Computed values

antifluorite magnesium silicide, (110) face, d_slab = 4.5 Å by r2SCAN+D3(BJ) => E_vac − E_VBM 3.88 eV
LiMgPt4 (space group P-6) by PBEsol => cell parameter a 4.733 Å, lattice parameter c 4.519 Å
thortveitite-type magnesium pyroarsenate (space group C2/m) by PBE+D3(BJ) (remark: doubtful: it includes the strain energy of another functional's geometry) => E_form -1.74 eV per atom
InScAl2O6 (space group P21/c) by PBEsol => cell parameter a 5.128 Å, unit cell dimension b 5.119 Å, lattice parameter c 9.659 Å, density 4.763 g cm⁻³, ⟨dNN⟩ 1.845 Å, lattice parameter β (conventional cell) 121.6 degrees
PbBr2 (lead bromide), freestanding sheet by PBEsol => theoretical band-gap energy 2.66 eV
In4N3P (space group P-43m), neutral P self-interstitial (P_i), 32 atoms/cell by r2SCAN+D4 (remark: doubtful) => net μ_spin per cell 0.414 Bohr magnetons, largest on-site spin moment 0.025 Bohr magnetons
TaZrTe2S2 (space group P2/m) by PBE+D3(BJ) => E_form -0.97 eV per atom
monoclinic KO3Cl (space group P21/m), (010) face, d_slab = 14.0 Å by PBE+D3 => electron affinity 2.03 eV
GaB2N3 (space group Imm2), (100) face, d_slab = 8.2 Å by LDA => electron affinity 4.05 eV
CuO (space group P42/mmc) by PBE+U => density of states within about 0.2 eV of the Fermi energy 0.505 states/eV per atom, mean magnitude of the group velocity on the Fermi surface 3.402 10⁵ m/s
LiNCO (space group Cm) by MACE-MPA-0+D3(BJ) (machine-learned potential) => average volume per atom 11.5 Å3/atom
Ga2AlP2Sb (space group I-4m2), (100) surface, 6.1 Å film by r2SCAN+D3(BJ) (remark: doubtful: it includes the strain energy of another functional's geometry) => surface energy 0.94 J m⁻²
CsCl-type AgLi (space group Pm-3m) by PET-OMat-S (machine-learned potential) => average volume per atom 16.1 Å3/atom [measured: volume = 15.90 Å³/atom (diffraction)]
ordered Zr0.5Ti0.5Si (space group Pmc21) by PBEsol (remark: doubtful: it includes the strain energy of another functional's geometry) => E_form -0.89 eV per atom
MgGeNSb (space group P3m1), neutral Ge self-interstitial (Ge_i), 36 atoms/cell by PBEsol => density of states within about 0.4 eV of the Fermi energy 0.144 states/eV per atom
ordered Hf0.25Ti0.75 (space group P4/mmm) by r2SCAN+SOC => density of states within about 0.2 eV of the Fermi energy 1.611 states/eV per atom
MgZnGeO4 (space group Imma) by PBEsol (remark: doubtful) => orientationally averaged effective hole mass (harmonic average) 2.568 m₀
ordered MgSi0.5Ge0.5P2 (space group I-4) by PBEsol (remark: doubtful) => εs 11.8
SnGeSi4 (space group C2221) by PET-OMAD-S (machine-learned potential) => G_Hill 40.22 GPa, Young's modulus E in the Hill approximation 101.9 GPa, max. Γ phonon freq. (computed cell) 453.6 1/cm, enthalpy of mixing ΔH_mix from the I-4m2 end members GeSi2 and SnSi2 6.393 meV per atom, Hill-averaged Poisson ratio 0.267, theoretical Vickers hardness (Hv, empirical model) 6.073 GPa
ordered AlP0.2As0.8 (space group Imm2), (100) face, d_slab = 4.0 Å by HSE06@PBE => E_vac − E_VBM 6.17 eV
2H-tungsten diselenide, Fe substitutional on W (FeW), doped with 25% iron and biaxially strained by +4.5% in the (0001) plane by r2SCAN+rVV10 => net μ_spin per cell 2.094 Bohr magnetons, largest on-site spin moment 2.550 Bohr magnetons
ordered Cd0.2Hg0.8Se0.8Te0.2 (space group Imm2), (010) face, d_slab = 6.7 Å by PET-MAD-S 1.6+D3(BJ) (machine-learned potential) => surface energy 0.36 J m⁻²
NbP (space group I41md), Si substituting for P, 1 in 18 by PBEsol => theoretical HOMO-LUMO gap 0.000 eV
Li2Zn (space group R3m), (11-20) surface, 10.0 Å film by PBE => density of states within about 0.2 eV of the Fermi energy 0.391 states/eV per atom
CrB2 (chromium diboride), (11-20)-oriented film, roughly 7 Å in thickness, outermost Cr sites occupied by W by PBE => density of states within about 0.2 eV of the Fermi energy 0.657 states/eV per atom, largest on-site spin moment 0.000 Bohr magnetons
W2CO (space group P3m1) by PBE => density of states within about 0.2 eV of the Fermi energy 0.356 states/eV per atom, mean magnitude of the group velocity on the Fermi surface 2.930 10⁵ m/s
Hf2CrN3 (space group P-3m1), (10-10) face, d_slab = 8.2 Å by PBE => density of states within about 0.2 eV of the Fermi energy 0.368 states/eV per atom, spin polarization ratio near the Fermi energy 23.59 %, largest on-site spin moment 2.126 Bohr magnetons
NbMoS2Se2 (space group P-6m2) by GFN1-xTB (tight binding) (remark: doubtful: it relaxed to a cell whose proportions differ from the given one's by over 8%) => average volume per atom 17.6 Å3/atom
ReAg2Cl6 (space group R-3), freestanding sheet, 2 layers thick by HSE06@PBE => electron affinity 4.74 eV
Ru (ruthenium), (0001)-oriented film, roughly 13 Å in thickness, outermost Ru sites occupied by Fe by r2SCAN => vacuum work function 4.56 eV
Ti2VCN2 (space group P3m1), neutral vacant N site (Va_N) (next to 6 Ti), 24 atoms/cell by PBEsol => density of states within about 0.4 eV of the Fermi energy 0.474 states/eV per atom
ZrN (zirconium nitride) (space group I4/mmm), neutral H interstitial (H_i), (001) biaxial strain ε = -0.75%, 32-atom cell, Zr-rich limit by LDA (remark: doubtful: it includes the strain energy of another functional's geometry) => defect formation enthalpy ΔHf 1.05 eV